DFT results

hexagonal TiMoSe4 (titanium molybdenum selenide) (P-6m2)
functional: PBE+D3(BJ)
volume per atom: 20 Å3/atom

Mg2ZnO3 (P-3m1), +2% uniaxial strain along [0001]
functional: PET-OMAD-S (machine-learned potential)
volume per atom: 10 Å3/atom

monoclinic TaNbO5 (tantalum niobium oxide) (P21/m), at 4 GPa
functional: DFT (PBEsol)
unit-cell parameter a: 3.879 Å
b: 3.805 Å
length of lattice vector c: 12.86 Å
volumetric mass density: 6.193 g/cm³
average nearest-neighbour interatomic distance: 1.877 Å
distance from niobium to the closest atom in its first coordination shell: 1.795 Å

rock-salt AgBr
functional: r2SCAN meta-GGA
G_Hill: 10.01 GPa
Young's modulus (Voigt–Reuss–Hill average): 27.99 GPa
single-crystal elastic constant C11: 66.69 GPa
single-crystal elastic constant C12: 35.58 GPa
single-crystal elastic constant C44: 7.40 GPa
experimental value: shear modulus 8.8 GPa, Young's modulus 25.3 GPa, C11 56.3 GPa (cubic, single crystal, 298 K), C12 32.8 GPa (cubic, single crystal, 298 K), C44 7.28 GPa (rock salt, single crystal)

Cu7AuIn4 (P-6m2), at 8 GPa
functional: DFT (PBEsol)
unit-cell parameter a: 4.374 Å
length of lattice vector c: 10.51 Å
volumetric mass density: 10.50 g/cm³
average nearest-neighbour interatomic distance: 2.535 Å
mean distance between the Cu site and its first-shell neighbors: 2.775 Å

In2O3 (P-4m2), on the lattice of Gd2O3
functional: DFT (PBEsol)
average nearest-neighbour interatomic distance: 2.263 Å
average distance from the In site to its 6 nearest neighbors: 2.304 Å

cubic MgTiO3 (magnesium titanium oxide) (Pm-3m)
functional: r2SCAN meta-GGA
remark: doubtful
m_h* (harmonic average over directions): 1.380 m0

rock-salt KF
functional: MACE-MPA-0+D3(BJ) (machine-learned potential)
compression modulus: 31 GPa
experimental value: bulk modulus 31.6 GPa (rock salt, 295 K, adiabatic, from single-crystal constants, ultrasonic pulse)

orthorhombic MoWO5 (molybdenum tungsten oxide) (Cmmm)
functional: LAK
remark: doubtful: it includes the strain energy of another functional's geometry
ΔE_f: -2.1 eV/atom

orthorhombic ordered Sn0.75Ge0.25O2 (Pmmm)
functional: DFT-LDA
computed direct band gap: 0.435 eV

monoclinic InGa2AlO6 (indium gallium aluminum oxide) (Cm), +1.5% biaxial strain in the (100) plane
functional: SevenNet-l3i5 (machine-learned potential)
E_strain: 3.832 meV atom⁻¹
mean in-plane normal stress in the tension-positive convention: 3.495 GPa

cubic CoNi3W8 intermetallic (Pm-3m)
functional: r2SCAN meta-GGA
remark: doubtful: it includes the strain energy of another functional's geometry
ΔE_f: 0.8 eV/atom

orthorhombic Ti2N2O (Cmc21), -2% uniaxial strain along [001]
functional: DFT (PBE)
remark: doubtful
m_h* (harmonic average over directions): 1.953 m0

Ni2Al5 (I4/mmm), +2.4% uniaxial strain along [110], other dimensions held
functional: MACE-MPA-0 (machine-learned potential)
E_strain: 4.957 meV atom⁻¹
σ (uniaxial, tension positive): 4.630 GPa

Tc2Al (I4/mmm), -0.75% uniaxial strain along [001]
functional: optB88-vdW
volume per atom: 14 Å3/atom

tetragonal Ba3ZrSn2O9 (barium zirconium tin oxide) (P4/mmm)
functional: DFT (PBE)
ΔE_f: -2.6 eV/atom

rock-salt InSe (Fm-3m)
functional: DFT (PBE)
mean density of states in a window of roughly ±0.2 eV centred on E_F: 0.521 states/eV per atom

rhombohedral NaLiNb2O6 (sodium lithium niobium oxide) (R3), at 3 GPa
functional: DFT (PBE)
volume per atom: 11 Å3/atom

GeSi3O8 (Immm)
functional: DFT (PBEsol)
distance from Si to its farthest first-shell neighbor: 1.864 Å

orthorhombic MgCdSSe (Pmm2)
functional: HSE06@PBE
computed direct band gap: 2.398 eV

orthorhombic SnGe2N4 (Imma)
functional: DFT (PBEsol)
unit-cell parameter a: 6.010 Å
b: 6.050 Å
length of lattice vector c: 8.504 Å
volumetric mass density: 6.873 g/cm³
average nearest-neighbour interatomic distance: 1.961 Å
distance from nitrogen to the closest atom in its first coordination shell: 1.888 Å

monoclinic Nb2W2Se7Te (Cm), +3% biaxial strain in the (100) plane
functional: PBE+D3(BJ)
E_strain: 21.49 meV atom⁻¹
mean in-plane normal stress in the tension-positive convention: 5.385 GPa

Ba2Pd4PAs3 (P4mm)
functional: PET-OMat-S (machine-learned potential)
single-crystal elastic constant C44: 21.73 GPa

tetragonal ordered In0.5Al0.5P (P-4m2)
functional: PBE0@PBE
computed direct band gap: 3.174 eV
experimental value: In0.5Al0.5P (alloy, F-43m): smallest direct gap 2.61 eV (film, 6e+17 carriers per cm³, p-type cladding layer in laser structure, photoreflectance)

Y2GaSn2As (Amm2), -2.4% uniaxial strain along [100]
functional: DFT (PBE)
mean density of states in a window of roughly ±0.2 eV centred on E_F: 0.372 states/eV per atom
σ (uniaxial, tension positive): -2.858 GPa

trigonal Al2B4N5P (P3m1)
functional: r2SCAN+D3(BJ)
volume per atom: 12 Å3/atom

n = 2 Ruddlesden–Popper Sr3Ti2O7, -1.6% uniaxial strain along [110]
functional: DFT (PBE)
volume per atom: 13 Å3/atom
experimental value: unstrained Sr3Ti2O7 (I4/mmm): volume 12.92 Å³/atom (diffraction)

trigonal Ge5C3 (P3m1)
functional: GFN1-xTB (tight binding)
single-crystal elastic constant C33: 74.85 GPa
single-crystal elastic constant C44: 6.77 GPa

orthorhombic Pb2ScNbO6 (lead scandium niobium oxide) (Pmm2)
functional: r2SCAN meta-GGA
volume per atom: 14 Å3/atom

rhombohedral CeB3C3 (R3m)
functional: DFT (PBE)
remark: doubtful
mean density of states in a window of roughly ±0.2 eV centred on E_F: 0.517 states/eV per atom
largest on-site spin moment: 0.000 Bohr magnetons

tetragonal Sr2TiMnO6 (strontium titanium manganese oxide) (P4/mmm), +1.6% biaxial strain in the (001) plane
functional: SCAN
remark: not the ground state
net magnetic moment μ: 0.3 Bohr magnetons per atom

orthorhombic Al4PAs2Sb (Pmm2), +0.8% uniaxial strain along [100]
functional: PET-MAD-S 1.6 (machine-learned potential)
E_strain: 0.442 meV atom⁻¹
σ (uniaxial, tension positive): 0.740 GPa